Li2NiMn3O8 [R-3m] (+1% biaxial strain in the (0001) plane) was studied in LDA+U (remark: not the ground state), where its net magnetization equals 0.79 μB per atom. Experimentally, unstrained LiNi0.5Mn1.5O4 (alloy, spinel) has a saturation moment per atom of 0.469 μB (4.2 K).
MnFe2Si [Fm-3m] was studied in PBEsol, where its net magnetization equals 0.75 μB per atom. When MnFe2Si (Fm-3m) is measured, the saturation moment per atom is 0.4625 μB (2 K, spontaneous magnetization).
Cr4Pb2O9F2 [C2/m] was studied in PBE+U, where its net magnetization equals 0.47 μB per atom.
L10 FeNi (-1.2% biaxial strain parallel to (001)) was studied in LDA, where its net magnetization equals 1.49 μB per atom. Experimentally, unstrained Fe0.5Ni0.5 (alloy, Fm-3m) has a saturation moment per atom of 1.69 μB (experimental value quoted from Swartzendruber et al.).